Calculated properties

cubic Rb2NaRhF6 (space group Fm-3m) by r2SCAN meta-GGA => lowest optical phonon at the zone centre (negative if imaginary) 85.02 cm⁻¹
cubic FeOsRhGe (space group F-43m) by DFT-LDA => magnetic moment 1.0 μB/atom
orthorhombic Ti2Al2CN (space group Imm2) by HSE06 hybrid DFT => density of states within about 0.2 eV of the Fermi level 0.302 states/eV per atom
MgCdO2 (space group I-42d) by PET-MAD-S 1.6 (machine-learned potential) => bulk modulus 114 GPa
VAu3 (space group Pm-3m) by DFT (PBEsol) => bulk modulus 162 GPa
trigonal TlGa2Al3As6 (space group P3m1) by PET-OMat-S (machine-learned potential) => volume 25 Å³/atom
tetragonal BaBe2PAs (space group I4mm) by r2SCAN meta-GGA => formation energy -0.8 eV/atom
orthorhombic ordered Ga0.5Al1.5NBi (space group Cmm2) by r2SCAN meta-GGA => lowest optical phonon at the zone centre (negative if imaginary) -92.27 cm⁻¹
monoclinic Sn2PbO6 (space group Cm) by DFT (PBEsol) => longitudinal speed of sound in a polycrystal 4.692 km/s, transverse speed of sound in a polycrystal 2.310 km/s, elastic Debye temperature 324.3 K
AgAlO2 (space group P63/mmc), +1.5% biaxial strain in the (11-20) plane by r2SCAN+D3(BJ) => volume 11 Å³/atom [measured: unstrained AgAlO2 (P63/mmc): volume 11.09 Å³/atom (diffraction)]
InBiCl6 (space group P312) by vdW-DF => volume 30 Å³/atom
3R-GaSe, -0.8% uniaxial strain along [11-20] by HSE06+D3 => volume 25 Å³/atom [measured: unstrained GaSe (P63/mmc): volume 24.24 Å³/atom (diffraction)]